Calculated properties

Within PBE+U, NiFeLi2F6 (space group P-1) is found to have a lattice constant a of 5.191 Å, a lattice constant b of 5.221 Å and a lattice constant c of 5.568 Å.
Within GGA-PBE, Si3N4 (space group Fd-3m) (on the lattice of Ge3N4) is found to have a bulk modulus of 107 GPa. When unstrained Si3N4 (β, P63/m) is measured, the bulk modulus is 234 GPa.
Within GGA-PBEsol, MnWB8 (space group P2/m) is found to have a density of 6.872 g/cm³, a mean distance to the nearest neighbour of 1.825 Å, a lattice constant a of 4.790 Å, a lattice constant b of 2.950 Å, a lattice constant c of 5.563 Å and a β of the conventional cell of 90.05 °.
Within GGA-PBEsol, AlSc2Y2N5 (space group Cm) is found to have a calculated band gap of 0.37 eV.
Within GFN1-xTB (tight binding), Mo3TaS8 (space group Imm2) (remark: doubtful: it relaxed to a cell whose proportions differ from the given one's by over 8%) is found to have a density of states within about 0.4 eV of the Fermi level of 0.338 states/eV per atom.
An isolated sheet of AlPSe2Te2 was studied in GGA-PBEsol, where its mean distance to the nearest neighbour equals 2.557 Å, its height between the outermost atoms equals 3.411 Å, its lattice constant a equals 3.420 Å, its lattice constant b equals 6.508 Å and its mean distance from the P site to its 6 nearest neighbours equals 2.607 Å.
Within HSE06@PBE, AgK2SbI6 (space group Fm-3m) (at 2 GPa) is found to have a calculated smallest direct gap of 2.055 eV.
Ni2CoFe (space group Pmm2) (-2% biaxial strain in the (001) plane) was studied in PET-OMat-S (machine-learned potential), where its energy relative to the unstrained cell equals 6.764 meV/atom and its mean in-plane stress, positive in tension equals -5.189 GPa.
Within GFN1-xTB (tight binding), SnSi2 (space group P3m1) is found to have a volume of 25.3 Å³/atom.
Within r²SCAN, lanarkite (Pb2SO5) (-1% biaxial strain in the (001) plane) is found to have a volume of 15.5 Å³/atom. Experiment gives unstrained Pb2SO5 (C2/m) a volume of 15.61 Å³/atom (diffraction).
ordered W0.375Mo0.625 (space group C2) (-1.2% biaxial strain in the (001) plane) was studied in GGA-PBEsol, where its density of states within about 0.2 eV of the Fermi level equals 0.561 states/eV per atom and its mean in-plane stress, positive in tension equals -6.255 GPa.
Within DFT-LDA, hcp Ag (space group P63/mmc) is found to have a density of states within about 0.2 eV of the Fermi level of 0.276 states/eV per atom, a mean Fermi velocity of 13.41 10⁵ m/s and an energy relative to the fcc structure of 5.12 meV/atom.
SnTiSrBaO6 (space group P4/nmm) was studied in MACE-MPA-0 (machine-learned potential) (remark: doubtful: the cells may differ in a second way, such as a distortion that only some of them made, so their differences needn't come from the stated change), where its energy relative to the I-4 order equals -6.064 meV/atom.
ilmenite NaSbO3 (space group R-3) was studied in GGA-PBE, where its volume equals 13.6 Å³/atom. Experimentally, it has a volume of 12.92 Å³/atom (diffraction).
Within WC, LiNa5S6 (space group Amm2) (+2.4% biaxial strain in the (010) plane) is found to have a hole mass (harmonic mean over directions) of 0.968 m_e, an energy relative to the unstrained cell of 4.790 meV/atom and a mean in-plane stress, positive in tension of 1.438 GPa.
C14 Ru2Sc (+2.25% biaxial strain in the (10-10) plane) was studied in PET-OMat-S (machine-learned potential), where its energy relative to the unstrained cell equals 10.36 meV/atom and its mean in-plane stress, positive in tension equals 4.352 GPa.
Within CHGNet 0.3.0 (machine-learned potential), Mn2Ca2N (space group P4/mmm) (-0.5% biaxial strain in the (001) plane) is found to have a volume of 19.3 Å³/atom.
A sheet of Ge2SSe (+2% biaxial strain in its plane) was studied in SevenNet-l3i5 (machine-learned potential), where its lowest optical phonon at the zone centre (negative if imaginary) equals 62.44 cm⁻¹.
Within PBE0@PBE, CaF2 (space group P4/mmm) is found to have a calculated band gap of 8.63 eV. Experimentally, CaF2 (Fm-3m) has a band gap of 12.1 eV.
fluorite-type Ga2Pt (space group Fm-3m) (+1.6% biaxial strain in the (001) plane) was studied in r²SCAN, where its volume equals 17.5 Å³/atom. In experiments on unstrained Ga2Pt (Fm-3m), the volume is 17.21 Å³/atom (diffraction).
Zn2PBr (space group P3m1) was studied in HSE, where its calculated smallest direct gap equals 0.491 eV.
Bi2AuAgBa2 (space group P-6m2) (-2% uniaxial strain along [0001]) was studied in DFT-LDA (remark: doubtful), where its lattice constant c equals 8.845 Å.
NaLiTaNbO6 (space group R3) was studied in PET-OMAD-S (machine-learned potential), where its volume equals 11.4 Å³/atom.
Within GGA-PBE, CuAu-ordered GaP0.5As0.5 is found to have a lattice constant a of 3.977 Å, a lattice constant c of 5.624 Å, a density of 4.581 g/cm³ and a mean distance to the nearest neighbour of 2.421 Å.
An isolated sheet of GeBi2Se2Te2 was studied in r²SCAN (remark: doubtful), where its ionization potential equals 6.12 eV.
Within SevenNet-l3i5 (machine-learned potential), InLi2Cl5 (space group I4/m) is found to have a shear modulus (Hill average) of 9.68 GPa, a Young's modulus (Hill average) of 25.04 GPa, an elastic constant C11 of 40.50 GPa, an elastic constant C12 of 3.10 GPa, an elastic constant C13 of 10.98 GPa and an elastic constant C33 of 54.59 GPa.
Within GGA-PBE, ScYO3 (space group P2/m) (-0.5% biaxial strain in the (001) plane) is found to have a volume of 12.6 Å³/atom.
Rh (space group Fm-3m) was studied in GGA-PBE, where its volume equals 14.2 Å³/atom. When it is measured, the volume is 13.75 Å³/atom (diffraction).
An isolated sheet of ordered W0.5Mo0.5Se2 was studied in HSE, where its ionization potential equals 5.60 eV.
delafossite AgAlO2 (space group R-3m) was studied in GGA-PBE, where its shear modulus (Hill average) equals 61.00 GPa, its Young's modulus (Hill average) equals 161.7 GPa, its elastic constant C11 equals 280.6 GPa, its elastic constant C12 equals 80.36 GPa and its elastic constant C13 equals 60.45 GPa.
MnInCl3 (space group R3m) was studied in GGA-PBEsol (remark: not the ground state; without LO-TO splitting), where its highest zone-center phonon equals 242 cm-1.
In5Sb4Bi (space group R3m) (+2.4% biaxial strain in the (0001) plane, other dimensions held) was studied in GGA-PBEsol, where its energy relative to the unstrained cell equals 11.80 meV/atom and its mean in-plane stress, positive in tension equals 2.106 GPa.